Calculated properties

## zinc molybdenum nitride (ZnMoN2) (space group No. 156)
LDA results
remark: doubtful: it includes the strain energy of another functional's geometry
ΔHf: -0.18 eV atom⁻¹

## lutetium indium gallium nitride (Lu2InGa2N5) (space group No. 107)
PET-OMAD-S (machine-learned potential) results
lowest zone-center optical phonon frequency (negative if imaginary): -215.5 1/cm

## Nb-Co-Al compound NbCo3Al2 (space group No. 123)
MACE-MPA-0 (machine-learned potential) results
bulk modulus B0: 189 GPa

## Sr2TaNbN2O4 (space group No. 100)
HSE06 results
ΔHf: -2.45 eV atom⁻¹

## Sc-Co-Pt compound Sc3CoPt2 (space group No. 123), (001) plane strained biaxially by -1.5%
PBEsol+DMFT results
calculated E_gap: 0.00 eV

## CsHBr2 (space group No. 140)
r²SCAN results
electron effective mass: 0.38 m₀

## Sc4Pd5In (space group P4/mmm)
HSE06 results
near-Fermi-level density of states (DOS, window half-width ≈ 0.2 eV): 0.492 states/eV per atom

## magnesium lead mercury telluride (Mg2PbHg4Te7) (space group No. 160)
HSE06 results
calculated E_gap: 0.66 eV

## K-In compound K2In (space group No. 191)
HSE06 results
calculated E_gap: 0.00 eV

## ZrCr2SiC4 (space group No. 156)
r²SCAN results
ΔHf: 0.12 eV atom⁻¹

## Sr2OPo (space group No. 129)
r²SCAN results
unit-cell parameter a: 4.843 angstrom
c: 9.663 angstrom
crystal density: 5.864 g cm⁻³
average nearest-neighbour interatomic distance: 2.680 angstrom

## TeI4 (space group I41/amd), +2.4% biaxial strain in the (001) plane, other dimensions held
r²SCAN+D3(BJ) results
orientationally averaged effective hole mass (harmonic average): 1.305 m₀
strain energy Es: 2.968 meV per atom
direction-averaged in-plane stress σip (positive for tension): 0.437 GPa

## CCl2F2 (space group Fdd2)
GW (G0W0 from HSE06) results
calculated E_gap: 10.44 eV

## potassium erbium vanadium oxide (K3ErV2O8) (space group No. 164)
PBEsol results
unit-cell parameter a: 5.877 angstrom
c: 7.501 angstrom
crystal density: 3.807 g cm⁻³
average nearest-neighbour interatomic distance: 1.948 angstrom
experimental value: a = 5.88, c = 7.604 Å (293 K, diffraction)

## C6H10O3 (space group P32), at 2 GPa
HSE06+D3(BJ) results
calculated minimum direct band gap: 6.267 eV

## Hf-Pt compound HfPt (space group No. 51)
WC results
remark: doubtful: it includes the strain energy of another functional's geometry
ΔHf: -0.98 eV atom⁻¹
experimental value: HfPt (Cmcm): formation enthalpy -1.171 eV/atom (experimental value quoted from Gachon et al.)